First-principles data

WIr3O8 (space group C2/m, no. 12), under biaxial strain of +1.5% in the (100) plane by PBE → D(E) averaged from about 0.4 eV below to about 0.4 eV above E_F 0.421 states/eV per atom
CdZnO2 (space group R-3m), at 12 GPa by PBEsol → volume 11 A^3/atom
cubic K2SnCl6 by PBEsol → computed E_g 2.4 eV
InGaPAs (space group P3m1, no. 156) by HSE06 → computed minimum vertical band gap 0.665 eV
Ta2O5 (space group Pmmn, no. 59), under biaxial strain of +0.75% in the (010) plane by PBE → direction-averaged hole mass m_h (harmonic mean) 2.362 m0, strain energy per atom 1.290 meV/atom, mean in-plane stress (negative in compression) 2.134 GPa
Sb3InO4Se2 (space group Amm2) by MACE-MPA-0 (machine-learned potential) → volume 17 A^3/atom
Ca5Co17Ge6Si2 (space group Amm2, no. 38) by PBE → volume 15 A^3/atom
TiVMnFe (space group P4mm, no. 99) by PBEsol (remark: doubtful) → D(E) averaged from about 0.2 eV below to about 0.2 eV above E_F 0.293 states/eV per atom
Mn2SSe (space group R-3m), +3.6% biaxial strain in the (11-20) plane, other dimensions held by MACE-MPA-0 (machine-learned potential) (remark: not the ground state) → strain energy per atom 18.87 meV/atom, mean in-plane stress (negative in compression) 4.310 GPa
L12-ordered NiPt3 by AM05 → D(E) averaged from about 0.2 eV below to about 0.2 eV above E_F 1.586 states/eV per atom, spin polarization near E_F -43.49 %, G_VRH 103.2 GPa, E_VRH 274.9 GPa, elastic modulus C11 373.3 GPa, elastic modulus C12 223.5 GPa
Sc6InN7 (space group C2/m) by PBE → minimum first-shell distance around In 2.267 Å, maximum first-shell bond length around indium 2.362 Å
Ni3Al4 (space group C2/m, no. 12), under uniaxial strain of -2% in the [010] direction by MEAM (force field) (remark: doubtful: it relaxed to a cell whose proportions differ from the given one's by over 8%) → volume 14 A^3/atom
LiOH (space group P4/nmm, no. 129), under uniaxial strain of -2.4% in the [110] direction by PBE+D3(BJ) → strain energy per atom 1.456 meV/atom, uniaxial stress (tension positive) -1.944 GPa
Nb3Al5 (space group Pmmm, no. 47) by PET-OMat-S (machine-learned potential) → lowest optical phonon frequency at Γ (imaginary shown as negative) 136.0 1/cm
YVO3 (space group Pnma) by PBE → D(E) averaged from about 0.4 eV below to about 0.4 eV above E_F 0.491 states/eV per atom, spin polarization near E_F 99.58 %, maximum spin magnetic moment on a single atom 1.471 Bohr magnetons; vs experimental value: ordered moment 1.72 μB (low-temperature perovskite phase (below 75 K), single crystal, for V, neutron diffraction magnetic refinement)
PbCdSe2 (space group R-3m, no. 166) by SevenNet-0 (machine-learned potential) → volume 27 A^3/atom
InGaNSb (space group P3m1, no. 156) by PET-OMAD-S (machine-learned potential) → elastic modulus C44 12.03 GPa
GaAl2As3 (space group Cc) by PET-OMAD-S (machine-learned potential) → formation enthalpy -0.4 eV per atom
Ga3AlN4 (space group Pmc21, no. 26) by PBE → volume 11 A^3/atom
B1 HfN by r²SCAN (remark: without LO-TO splitting) → highest Γ-point phonon frequency 500 1/cm
Al3InP4 (space group P-43m, no. 215), under biaxial strain of -0.5% in the (001) plane by PBE+D3 → lowest optical phonon frequency at Γ (imaginary shown as negative) 96.05 1/cm
WMo2Si6 (space group C222, no. 21), under uniaxial strain of -0.8% in the [010] direction by PET-OMAD-S+D3(BJ) (machine-learned potential) → strain energy per atom 0.954 meV/atom, uniaxial stress (tension positive) -3.091 GPa
MnO2 (space group P42nm, no. 102) by PBE → volume 9 A^3/atom; vs experimental value: MnO2 (P42/mnm): volume 9.25 Å³/atom (diffraction)
In2AsSb (space group P-4m2) by PBEsol → formation enthalpy 0.0 eV per atom
GeHfO4 (space group Cmmm) by HSE03 → computed E_g 2.9 eV
TaNbSe3 (space group P21/m, no. 11) by PET-OMAD-S (machine-learned potential) → formation enthalpy -0.9 eV per atom
CrAl2B2 (space group Imm2, no. 44) by LDA (remark: doubtful: it includes the strain energy of another functional's geometry) → formation enthalpy 0.1 eV per atom
InSb5Al2N8 (space group I-4m2, no. 119) by r²SCAN → D(E) averaged from about 0.4 eV below to about 0.4 eV above E_F 0.400 states/eV per atom
MoSSe (space group P-3m1) by optB88-vdW → computed E_g 0.7 eV; vs experimental value: MoSSe (P3m1): band gap 1.96 eV (film, 1 layer, 13 K, scanning tunnelling spectroscopy)
luzonite Ga3AlAs4, pressurized to 6 GPa by rSCAN → computed minimum vertical band gap 1.679 eV; vs experimental value: Ga0.75Al0.25As (alloy, F-43m): band gap 1.81 eV (film, 300 K, direct, reflectivity)
w-BN (space group P63mc) by HSE06+D4 → computed minimum vertical band gap 9.878 eV; vs experimental value: BN (hexagonal (layered), P63/mmc): smallest direct gap 6.42 eV (film, 300 K, photocurrent excitation spectroscopy)
MgPt2In3 (space group R3m, no. 160) by SCAN → volume 21 A^3/atom